Calculated properties

crystal  space group  case  functional  theoretical band gap Eg [eV]  expt.
α-tin(II) oxide  P4/nmm, No. 129  +3% biaxial strain in the (001) plane, other dimensions held  rSCAN  0.68  unstrained SnO (P4/nmm): band gap 0.7 eV
TaNb3S8  P2/m, No. 10  -  RPBE  0.00  -